Computed values

Task: estimate the PBE result for S1 Se1 Te1 Zn3 (No. 156).
Answer: lowest optical phonon at the zone centre (negative if imaginary) 42.54 cm⁻¹

Task: estimate the PBE result for Hf1 Si2 Ti1 (No. 11) ((100) biaxial strain ε∥ = +3%, ordered-cell indexing).
Answer: density of states within about 0.4 eV of the Fermi level 0.408 states/eV per atom

Q: What does PBEsol give for Al3 As2 In3 Sb4 (No. 8) (remark: doubtful: the gap is so narrow that the bands may be crossed or inverted)?
A: The calculated band gap is 0.02 eV.

Q: What does PBEsol give for a B2 N1 P1(112̄0) slab (No. 160) (t_film = 8.7 Å)?
A: The electron affinity is 4.69 eV.

Q: What does r2SCAN give for a Pt1 Sn4(001) slab (No. 68) (t_film = 6.4 Å) (remark: doubtful)?
A: The work function is 4.29 eV.
Experiment gives Pt1 Sn4 (orthorhombic Pt1 Sn4, Ccce) a work function of 4.7 eV (film, (010) face, photoemission secondary electron cut-off).

Task: estimate the AM05 result for arsenic replacing selenium (As_{Se}) in Cd1 Mg2 S1 Se2 (No. 36) (doped with 25% arsenic).
Answer: net spin moment of the cell 1 μB and largest spin moment on one atom 0.321 μB

Task: estimate the r2SCAN+D3(BJ) result for a neutral selenium-on-sulfur antisite defect (Se_{S}) in Mo4 S1 Se4 Te3 (No. 156) (48 atoms per supercell, pure elements as reference).
Answer: defect formation energy 0.33 eV

Task: estimate the PBE result for an Ag8 Cs1 Y1(010) slab (No. 12) (t_film = 4.7 Å).
Answer: work function 3.52 eV

Task: estimate the r2SCAN+SOC result for Ge1 Mo1 Si5 W2 (No. 8).
Answer: density of states within about 0.2 eV of the Fermi level 0.074 states/eV per atom

Task: estimate the PBEsol result for a Ge1 Si1 W1(100) slab (No. 107) (t_film = 9.8 Å).
Answer: surface energy 2.58 J/m2

Q: What does LDA give for a neutral sulfur vacancy (V_{S}) in 2H-molybdenum disulphide ((0001) biaxial strain ε = +1%, 24-atom cell, Mo-rich limit) (remark: doubtful: it includes the strain energy of another functional's geometry)?
A: The defect formation energy is 1.97 eV.

Q: What does r2SCAN+rVV10 give for a neutral silicon vacancy (V_{Si}) in Ge3 Si1 (No. 115) (32-atom cell, Si-rich growth conditions) (remark: doubtful: it includes the strain energy of another functional's geometry)?
A: The defect formation energy is 3.20 eV.